DFT results

| formula | symmetry | case | functional | remark | result | experimental value |
|---|---|---|---|---|---|---|
| Sc<sub>4</sub>CSeS<sub>2</sub> | #66 | - | GGA-PBEsol | - | density of states N(E) averaged over approximately E<sub>F</sub> ± 0.4 eV 0.349 states/eV per atom; modulus of rigidity (Hill average) 70.48 GPa; VRH Young's modulus 173.3 GPa; maximum phonon frequency at Γ (simulation cell) 531.3 1/cm; energy difference ΔE with respect to the I4/mmm ordered configuration 12.05 meV per atom; Poisson's ratio (Hill) 0.230 | - |
| W<sub>5</sub>Ge<sub>3</sub> | #140 | [100]–[001] shear strain: +1.5% | GGA-PBEsol | - | density of states N(E) averaged over approximately E<sub>F</sub> ± 0.4 eV 0.618 states/eV per atom; E<sub>strain</sub> 0.832 meV per atom; shear stress 1.196 GPa | - |
| Heusler Co<sub>2</sub>FeSi | - | - | BEEF-vdW | - | density of states N(E) averaged over approximately E<sub>F</sub> ± 0.4 eV 1.084 states/eV per atom; DOS spin polarization near E<sub>F</sub> -65.49 %; maximum site-projected spin moment 2.818 Bohr magnetons | ordered moment = 2.6 μB (L2_1 full Heusler, for Fe, 300 K, XMCD at L2) |
| TiRuSi | Pnma | +2% uniaxial strain along [010] | r²SCAN | doubtful: the average over energy may be far from the value at the Fermi level itself, and can even change the other way | density of states N(E) averaged over approximately E<sub>F</sub> ± 0.4 eV 0.424 states/eV per atom | - |
| 4Hb-tantalum diselenide | - | -2.4% strain applied along the [11-20] axis | SCAN | - | density of states N(E) averaged over approximately E<sub>F</sub> ± 0.4 eV 0.520 states/eV per atom | - |
| BaW2O4 | I41/amd | - | GGA-PBEsol | - | density of states N(E) averaged over approximately E<sub>F</sub> ± 0.4 eV 0.685 states/eV per atom | - |
| MnPt<sub>2</sub> | #62 | - | DFT-LDA | - | density of states N(E) averaged over approximately E<sub>F</sub> ± 0.4 eV 0.732 states/eV per atom; maximum site-projected spin moment 3.521 Bohr magnetons | - |
| PuIn<sub>3</sub> | #123 | under biaxial strain of +2.4% in the (001) plane | GGA-PBEsol | not the ground state | density of states N(E) averaged over approximately E<sub>F</sub> ± 0.4 eV 2.050 states/eV per atom; maximum site-projected spin moment 5.154 Bohr magnetons; E<sub>strain</sub> 7.823 meV per atom; mean in-plane stress σ<sub>∥</sub> (positive = tensile) 2.169 GPa | - |
| SnTaVS<sub>6</sub> | #149 | - | TM | - | density of states N(E) averaged over approximately E<sub>F</sub> ± 0.4 eV 0.461 states/eV per atom; DOS spin polarization near E<sub>F</sub> 54.68 %; maximum site-projected spin moment 1.325 Bohr magnetons | - |
| PdPtB | #31 | - | HISS | - | density of states N(E) averaged over approximately E<sub>F</sub> ± 0.4 eV 0.184 states/eV per atom | - |
| Sc<sub>8</sub>SnPb<sub>3</sub>N<sub>2</sub> | #38 | - | GGA-PBEsol | - | density of states N(E) averaged over approximately E<sub>F</sub> ± 0.4 eV 0.617 states/eV per atom | - |
| Zr<sub>2</sub>PdAuGa<sub>2</sub> | #156 | P3m1-type order, 50% pairs of dissimilar atoms | r²SCAN | - | density of states N(E) averaged over approximately E<sub>F</sub> ± 0.4 eV 0.537 states/eV per atom | - |
| Nb<sub>2</sub>Pt<sub>2</sub>Se<sub>5</sub>Te<sub>3</sub> | #6 | - | r²SCAN+rVV10 | - | density of states N(E) averaged over approximately E<sub>F</sub> ± 0.4 eV 0.416 states/eV per atom | - |
| RhC<sub>4</sub>N<sub>2</sub>H<sub>4</sub>Br<sub>2</sub> | #65 | - | DFT-LDA | - | density of states N(E) averaged over approximately E<sub>F</sub> ± 0.4 eV 0.219 states/eV per atom; maximum site-projected spin moment 0.000 Bohr magnetons | - |
| NbMoAs<sub>4</sub> | #10 | [010]–[001] shear strain: +2.25% | DFT-LDA | - | density of states N(E) averaged over approximately E<sub>F</sub> ± 0.4 eV 0.374 states/eV per atom | - |
| Si<sub>3</sub>C<sub>2</sub>Ge | #8 | under biaxial strain of +0.75% in the (001) plane | DFT-LDA | - | density of states N(E) averaged over approximately E<sub>F</sub> ± 0.4 eV 0.138 states/eV per atom; E<sub>strain</sub> 1.294 meV per atom; mean in-plane stress σ<sub>∥</sub> (positive = tensile) 2.081 GPa | - |